Calculated properties

rock-salt GeSe was studied in PW91, where its compression modulus equals 59 GPa. In experiments on GeSe (Pnma), the bulk modulus is 37.9 GPa.

Within PBE, CoS₂ [#205] (spins ferromagnetic) is found to have an electronic density of states near the Fermi level (within about 0.4 eV) of 0.555 states/eV per atom, a spin polarization around the Fermi energy of 28.92 % and a largest on-site spin moment of 0.749 Bohr magnetons. In experiments on CoS2 (Pa-3), the ordered moment is 0.85 μB (for Co, neutron diffraction).

Within MACE-MPA-0 (machine-learned potential), SnSi3Ge4 [Amm2] (+2.4% uniaxial strain along [010], other dimensions held) is found to have a strain-induced change in total energy of 4.509 meV per atom and a stress along the uniaxial loading direction (positive for tension) of 2.483 GPa.

Within PET-OMAD-S (machine-learned potential), Ruddlesden-Popper Sr₂SnO₄ [#139] is found to have a cell volume per atom of 15 Å³/atom.

SrCaO₂ [#166] (-2.4% uniaxial strain along [0001]) was studied in LDA, where its strain-induced change in total energy equals 4.542 meV per atom and its stress along the uniaxial loading direction (positive for tension) equals -4.024 GPa.

Within PBEsol, GeTi2SnO6 [P4/mmm] is found to have a calculated density of 5.493 g/cc, a mean NN distance of 2.084 Å, an a-axis lattice constant of 3.869 Å, a unit cell dimension c of 7.734 Å and a mean distance between the germanium site and the 12 closest atoms of 2.712 Å.

chalcopyrite NaPN₂ (-0.8% biaxial strain in the (001) plane) was studied in PBE0@PBE, where its calculated bandgap energy equals 6.9 eV.

Within HSE06@PBE, KTlH₂O₂ [#38] (at 6 GPa) is found to have a calculated lowest direct band-gap energy E_dir of 2.912 eV.

Ga₂AlAs₃ [#44] (+0.8% biaxial strain in the (001) plane) was studied in PET-OMat-S (machine-learned potential) (remark: without LO-TO splitting), where its highest Γ-point phonon frequency equals 341 cm^-1.

Within LDA, Hf4Co7Ge6 [Im-3m] is found to have an electronic density of states near the Fermi level (within about 0.4 eV) of 0.500 states/eV per atom.

Within LDA, InGaN₂ [#160] (remark: doubtful: the gap is so narrow that the bands may be crossed or inverted) is found to have a calculated lowest direct band-gap energy E_dir of 0.024 eV. When In0.5Ga0.5N (alloy, wurtzite, P63mc) is measured, the band gap is 1.75 eV (film, 295 K, optical absorption).

hexagonal BN was studied in optB88-vdW, where its lowest optical phonon frequency at Γ (imaginary shown as negative) equals 27.84 cm^-1.

Within LDA, Cd₄Zn₂SeS₅ [#156] is found to have a CBM effective mass of 0.11 m_0.

SiSn [Fm-3m] (+1.5% biaxial strain in the (001) plane) was studied in WC (remark: without LO-TO splitting), where its highest Γ-point phonon frequency equals 208 cm^-1.

Within PBEsol, Ta₂WMo₂ [#69] is found to have a cell volume per atom of 16 Å³/atom.

Within HSE06, CoSe₂ [#205] (on the lattice of CoTe2) is found to have a calculated bandgap energy of 0.0 eV. Measurements on unstrained CoSe2 (Pa-3) find a band gap of 0 eV (a metal, no gap).